Formula  Symmetry  System  Functional  Remark  Result  experiment
Sr2LaRu3O9  P-3m1  -  HSE06  -  largest single-site spin moment (m_max) 1.177 Bohr magnetons  -
SrCuO6I  P312  +0.75% uniaxial strain along [1-100]  r2SCAN+D4  -  largest single-site spin moment (m_max) 1.018 Bohr magnetons; E_strained − E_unstrained 0.337 meV/atom; uniaxial stress σ (positive in tension) 1.070 GPa  -
monoclinic InGaAlVAs4  Pm  +1.6% uniaxial strain along [100]  LDA  -  largest single-site spin moment (m_max) 2.239 Bohr magnetons  -
Mn2CoIn  P4mm  -  r²SCAN  doubtful: a reported test of magnetic order or of stability may not show what is said of it  largest single-site spin moment (m_max) 3.768 Bohr magnetons  -
tetragonal Li3UO4  I4/mmm  +3% uniaxial strain along [100], other dimensions held  OFR2  -  largest single-site spin moment (m_max) 1.050 Bohr magnetons; E_strained − E_unstrained 6.199 meV/atom; uniaxial stress σ (positive in tension) 6.731 GPa  -
Cs2MoF5  P4/mmm  +1.5% biaxial strain in the (001) plane, other dimensions held  HLE17  not the ground state  largest single-site spin moment (m_max) 2.665 Bohr magnetons  -
rhombohedral MnS2 (manganese disulfide)  R-3m  -  HSE06  -  largest single-site spin moment (m_max) 3.435 Bohr magnetons  MnS2 (pyrite, Pa-3): ordered moment 5 μB (for Mn)
hcp cobalt  P63/mmc  +4.5% shear strain between [1-100] and [0001]  r²SCAN  doubtful: the cells may differ in a second way, such as a distortion that only some of them made, so their differences needn't come from the stated change  largest single-site spin moment (m_max) 1.846 Bohr magnetons; E_strained − E_unstrained 2.396 meV/atom; shear stress component 3.050 GPa  unstrained Co (P63/mmc): ordered moment 1.71 μB (powder, for Co)
AgMn2InTe4  I-42m  +1.5% biaxial strain in the (001) plane, other dimensions held  PBEsol+U  -  largest single-site spin moment (m_max) 4.565 Bohr magnetons  -
hexagonal LaCoZn  P-6m2  on the lattice of LaIrZn  r2SCAN+SOC  -  largest single-site spin moment (m_max) 1.569 Bohr magnetons; magnitude of the largest atomic orbital magnetic moment 0.150 Bohr magnetons  -
stannite Cu2MnSnS4  I-42m  -  HSE06  -  largest single-site spin moment (m_max) 4.465 Bohr magnetons  ordered moment 4.28 μB (for Mn, at 2 K, by neutron diffraction, on a single crystal)
trigonal HfVBr6  P-31m  -  PBEsol+SOC  -  largest single-site spin moment (m_max) 2.405 Bohr magnetons; magnitude of the largest atomic orbital magnetic moment 0.008 Bohr magnetons  -
RbNiBiF6  P3  -  r2SCAN+rVV10  doubtful: it relaxed to a cell whose proportions differ from the given one's by over 8%  largest single-site spin moment (m_max) 1.744 Bohr magnetons  -
rhombohedral La2CoNiO6  R-3  -  r2SCAN+rVV10  -  largest single-site spin moment (m_max) 1.462 Bohr magnetons  -
tetragonal AuFeI4  I-4  -  TASK  not the ground state  largest single-site spin moment (m_max) 3.842 Bohr magnetons  -
trigonal CoAs2O6  P-31m  -  LDA  not the ground state  largest single-site spin moment (m_max) 2.547 Bohr magnetons  ordered moment 2.66 μB (for Co, low-temperature neutron powder diffraction)
tetragonal CuAgCoBr4  I-4  -  PBEsol+U+SOC  -  largest single-site spin moment (m_max) 2.677 Bohr magnetons; magnitude of the largest atomic orbital magnetic moment 0.197 Bohr magnetons  -
monoclinic MgCuF4  P21/c  on the lattice of MgAgF4  PBEsol  -  largest single-site spin moment (m_max) 0.724 Bohr magnetons  -
monoclinic MoTeS4  P2/m  -  HISS  -  largest single-site spin moment (m_max) 2.013 Bohr magnetons  -
tetragonal MnFe2Ni  I4/mmm  -  HSE12s  -  largest single-site spin moment (m_max) 4.118 Bohr magnetons  -
K2CuF2Br2  C2/m  -  r²SCAN  -  largest single-site spin moment (m_max) 0.690 Bohr magnetons  -
trigonal Cd2Mn2SeTe3  P3m1  on the lattice of Cd2Zn2SeTe3  HSE03  -  largest single-site spin moment (m_max) 4.628 Bohr magnetons  -
orthorhombic Cu2SnSiO6  Pmm2  +0.75% shear strain between [100] and [010]  HSE06  not the ground state  largest single-site spin moment (m_max) 0.773 Bohr magnetons; E_strained − E_unstrained 0.041 meV/atom; shear stress component 0.128 GPa  -
BaIrF6  R-3m  +1.5% biaxial strain in the (11-20) plane  HSE06  -  largest single-site spin moment (m_max) 0.794 Bohr magnetons  -
monoclinic Cd2MnI5Cl  Cm  +3% uniaxial strain along [100]  LDA+U  -  largest single-site spin moment (m_max) 4.553 Bohr magnetons  -
rhombohedral MgVI4  R-3m  +3.6% uniaxial strain along [11-20]  PBE0  -  largest single-site spin moment (m_max) 2.837 Bohr magnetons  -
Ba2IrNiO6  Fm-3m  +2% biaxial strain in the (001) plane  HSE06  -  largest single-site spin moment (m_max) 1.790 Bohr magnetons  -
orthorhombic CuCrO2 (cuprous chromite)  Cmcm  at 6 GPa  AM05+U  -  largest single-site spin moment (m_max) 2.912 Bohr magnetons  CuCrO2 (R-3m): ordered moment 2.8 μB (for Cr, give or take 0.2, the largest moment of an elliptical helix, at 5 K, by neutron diffraction, on a single crystal)
trigonal Li3CeBi2  P-3m1  +0.75% biaxial strain in the (10-10) plane  TASK  -  largest single-site spin moment (m_max) 0.957 Bohr magnetons  -
rhombohedral Mn5SSe3Te  R3m  -  r2SCAN+rVV10  not the ground state  largest single-site spin moment (m_max) 4.562 Bohr magnetons  -
defect chalcopyrite manganese thiogallate  -  -3% biaxial strain in the (001) plane  rVV10+U  -  largest single-site spin moment (m_max) 4.497 Bohr magnetons  -
rhombohedral FrFeF6  R-3m  on the lattice of FrRuF6  HSE03  -  largest single-site spin moment (m_max) 2.629 Bohr magnetons  -